Simulation summary

Au2 Ba1 Mg1 Zn1 (space group I-4m2)
functional: HSE12s+SOC
calculated band gap: 0.00 eV

Pd1 Pt1 Se4 (space group C2/m), +1.5% biaxial strain in the (100) plane, other dimensions held
functional: mTASK
calculated band gap: 0.00 eV

beta-MoSi2 (space group P6222)
functional: HSE
calculated band gap: 0.54 eV

Al1 B3 Ga1 N5 (space group R3m), +1.5% biaxial strain in the (0001) plane
functional: GGA-PBEsol
calculated band gap: 2.57 eV

Ba2IrCu (space group R3m), +1.5% biaxial strain in the (0001) plane
functional: HSE
calculated band gap: 0.00 eV

Ag3 P1 S4 (space group I-42m)
functional: r2SCAN+SOC
calculated band gap: 1.38 eV
experiment: Ag3 P1 S4 (Pmn21): optical gap = 2.43 eV (at room temperature, by diffuse reflectance)

NaYO2 (space group P63/mmc), -1% uniaxial strain along [11-20]
functional: GGA-PBEsol
calculated band gap: 4.00 eV

Ca2 Cl8 Ge1 Sn1 (space group P-1)
functional: HSEsol
calculated band gap: 3.63 eV

Au2 Ga2 Sc1 Y1 (space group C2/m)
functional: GGA-PBEsol
calculated band gap: 0.00 eV

O4 Pb3 (space group Pbam), -0.75% biaxial strain in the (100) plane
functional: HSE
calculated band gap: 1.92 eV
experiment: unstrained O4 Pb3 (red lead, P42/mbc): band gap = 2.14 eV

AlB2-type HfB2 (space group P6/mmm), -3% uniaxial strain along [11-20]
functional: TM
calculated band gap: 0.00 eV
experiment: unstrained HfB2 (P6/mmm): band gap = 0 eV (a metal, no gap)

Ba3 O8 Ta2 (space group R-3m)
functional: HSE
calculated band gap: 6.06 eV

Al5As2Bi3 (space group R3m)
functional: HSE
calculated band gap: 0.32 eV

CaO (space group Pm-3m)
functional: HSE12s
calculated band gap: 4.86 eV
experiment: CaO (Fm-3m): band gap = 7.0 eV

O3 S1 Zn4 (space group I-42m), at 8 GPa
functional: HSE
calculated band gap: 2.49 eV

Sr2Sb2O5 (space group C2/m)
functional: GGA-PBEsol
calculated band gap: 1.34 eV

Cl3 F1 K2 V1 (space group Immm)
functional: HSE
remark: not the ground state
calculated band gap: 3.16 eV

SiSSe (space group Ima2)
functional: HSE06+D3
calculated band gap: 3.48 eV

r-BN, -2% uniaxial strain along [11-20]
functional: r2SCAN+rVV10
calculated band gap: 4.55 eV
experiment: unstrained BN (3-layer polytype, R3m): optical gap = 5.95 eV (8 K, micro-photoluminescence)

Lu1 Nb1 O4 (space group I41/amd), at 6 GPa
functional: HSE
calculated band gap: 5.65 eV

Ag1 Al2 Ru2 Ti1 (space group Cmmm)
functional: LAK
calculated band gap: 0.00 eV

Nb2 O5 (space group C2/m), +0.8% uniaxial strain along [100]
functional: r²SCAN
calculated band gap: 3.03 eV
experiment: unstrained Nb2 O5 (phase not stated): band gap = 3.4 eV (approximate)

Ge1 Mg1 Rb2 Te4 (space group I-42m), +1.6% biaxial strain in the (100) plane
functional: GLLB-SC
calculated band gap: 1.76 eV

Ge1 Mg1 N2 (space group I-42d), -3.6% biaxial strain in the (110) plane
functional: r²SCAN
calculated band gap: 3.37 eV
experiment: Ge1 Mg1 N2 (Pna21): band gap = 4.28 eV (film, optical transmittance)

S2 Te1 (space group C2)
functional: evGW0@PBEsol
calculated band gap: 1.74 eV

Al1 Ga2 Sb3 (space group P63mc)
functional: B3PW91
calculated band gap: 1.25 eV

I4 K1 Rb2 Tl1 (space group P2/m)
functional: rVV10
calculated band gap: 3.19 eV

φ-AgIn2 (space group I4/mcm)
functional: HSE12
calculated band gap: 0.00 eV
experiment: band gap = 0 eV (C16, a metal, no gap)

Be1 Cd1 S1 Se1 (space group Pmc21)
functional: HSE
calculated band gap: 2.99 eV

VFeCoIn (space group F-43m)
functional: TASK
remark: not the ground state; doubtful
calculated band gap: 0.00 eV

Ag1 Al1 S4 Sn1 (space group I-4)
functional: HSE
calculated band gap: 2.75 eV

Sb1 Sc2 Se1 (space group R-3m)
functional: HSE
calculated band gap: 0.00 eV